Simulation summary

Q: What does r²SCAN give for Ca6SnO8 (Fm-3m) (P = 4.5 GPa)?
A: The average volume per atom is 14.0 A^3/atom.

Task: estimate the PET-OMat-S+D3(BJ) (machine-learned potential) result for InN (F-43m) (+0.8% biaxial strain in the (001) plane).
Answer: E_strain 0.857 meV/atom and mean in-plane stress (negative in compression) 1.092 GPa

Q: What does HSE06+D3(BJ) give for ZrSe (P4/nmm)?
A: The density of states within about 0.4 eV of the Fermi energy is 0.444 states/eV per atom.

Q: What does GGA-PBEsol give for Sr2AuAs (R-3m)?
A: The ΔHf is -0.85 eV/atom.

Q: What does AM05 give for MnFe5P (P4/mmm) (remark: doubtful)?
A: The total magnetic moment per atom is 0.69 Bohr magnetons per atom.

Q: What does GGA-PBEsol give for rocksalt calcium oxide (P = 8 GPa)?
A: The static dielectric constant κ is 13.2.
In the lab, CaO (Fm-3m) at ambient pressure shows a static permittivity of 11.8 (283 K, dielectric measurement at 2 MHz).

Q: What does r2SCAN+D3(BJ) give for Hf2ZrS2Te4 (C2/m)?
A: The crystal density is 6.609 g/cm3, the avg. NN distance rNN is 2.733 Å, the unit cell dimension a is 15.05 Å, the length of lattice vector b is 3.860 Å, the length of lattice vector c is 9.277 Å and the conventional unit cell angle β is 107.5 °.

Task: estimate the HSE result for MgB2SeS3 (Cm) (+2.25% biaxial strain in the (100) plane).
Answer: calculated band gap Eg 2.79 eV

Q: What does r2SCAN-L give for PbHg5Se2Te4 (Cm) (at 2 GPa)?
A: The calculated band gap Eg is 0.22 eV.

Q: What does PBEsol+D3(BJ) give for BiTeF (P3m1) (remark: doubtful: it relaxed to a cell whose proportions differ from the given one's by over 8%)?
A: The bulk modulus B is 54 GPa.

Q: What does r²SCAN give for AgAl4 (R-3m) (under uniaxial strain of +1% in the [11-20] direction) (remark: without LO-TO splitting)?
A: The top zone-centre optical mode is 343 cm-1.

Q: What does r²SCAN give for Au2HgSiSe4 (I-42m)?
A: The ΔHf is -0.16 eV/atom.

Task: estimate the GGA-PBEsol result for CdSb2 (I4122) (+0.75% biaxial strain in the (110) plane).
Answer: calculated band gap Eg 0.00 eV

Task: estimate the MS-B86bl result for Mg4RhAg (P4/mmm) (P = 4.5 GPa).
Answer: average volume per atom 17.2 A^3/atom

Task: estimate the r²SCAN result for MgGeP2 (I-42d).
Answer: elastic stiffness c44 51.34 GPa, Poisson's ratio from the Hill-averaged bulk and shear moduli 0.288, longitudinal sound velocity vl (polycrystalline) 6.325 km s⁻¹, transverse wave speed cT in a polycrystalline solid 3.452 km s⁻¹ and θD^el 409.1 K

Task: estimate the HSE result for MgHgPb2P4 (I-4).
Answer: electron effective mass m* 0.03 m_0

Task: estimate the GGA-PBEsol result for La2Cu4Zn3Hg (C222).
Answer: bulk modulus B 86 GPa

Task: estimate the CAM-B3LYP result for Rb4AuI3 (Cmmm).
Answer: calculated Eg (direct) 6.504 eV

Task: estimate the GGA-PBEsol result for LaCuP (I41md).
Answer: frequency of the lowest Γ-point optical mode (negative values denote imaginary frequencies) 107.7 cm-1, e-ph resistivity at room temperature (I ∥ ab) 60.30 μΩ cm, ρc (phonon-limited, 300 K) 72.24 μΩ cm, total EPC strength λ 0.466 and electronic MFP λe (T = 300 K) 3.525 nm

Q: What does GGA-PBEsol give for Ti4GaC2Se (P-6m2) (remark: without LO-TO splitting)?
A: The top zone-centre optical mode is 635 cm-1.

Q: What does GGA-PBEsol give for Mo2Sn3Si (Fmm2)?
A: The ΔHf is -0.01 eV/atom.

Q: What does DD-r2SCANH+SOC give for RbAgF2 (R-3m)?
A: The calculated Eg (direct) is 7.959 eV.

Q: What does LDA give for BaCa3S4 (Cmmm) (shear strain of +4.5% between the [001] and [100] directions)?
A: The calculated Eg (direct) is 2.022 eV.

Task: estimate the r²SCAN result for Zr2W2C3 (Imm2).
Answer: density of states within about 0.2 eV of the Fermi energy 0.424 states/eV per atom